Calculated properties

monoclinic YLa₃TeSe₃At₄ (Cm, #8) by r2SCAN+D3(BJ) => volume 39.1 Å³/atom
trigonal Ga₂AsSb (P3m1, #156), at 2 GPa by GAM => volume 27.1 Å³/atom
tetragonal GaTaHf (P4/nmm, #129) by DFT-PBEsol => volume 18.1 Å³/atom
cubic V₄NbTa (F4̄3m, #216) by DFT (r2SCAN) => volume 15.0 Å³/atom
rhombohedral Si₅C₃ (R3m, #160), +1% uniaxial strain along [0001] by MACE-MPA-0 (machine-learned potential) => volume 12.3 Å³/atom
MnFeAuC (P2/m) by hybrid DFT (HSE06) (remark: doubtful) => volume 12.5 Å³/atom
TaZr3Ti2N6 (P-3m1) by hybrid DFT (HSE06) => volume 10.8 Å³/atom
cubic LaKCs₂Cl₆ (Fm3̄m, #225) by DFT-PBEsol => volume 36.8 Å³/atom
Sr3Zn2P4 (C2/m) by DFT-PBEsol => volume 22.1 Å³/atom
monoclinic Hg₂OS (Cm, #8) by DFT-PBEsol => volume 20.1 Å³/atom
cubic PdSi (P2₁3, #198) by DFT (LDA) => volume 13.8 Å³/atom; vs measured: PdSi (Pnma): volume = 14.65 Å³/atom (diffraction)
rhombohedral TlRb₂NaI₆ (R3̄, #148) by DFT-PBEsol => volume 42.1 Å³/atom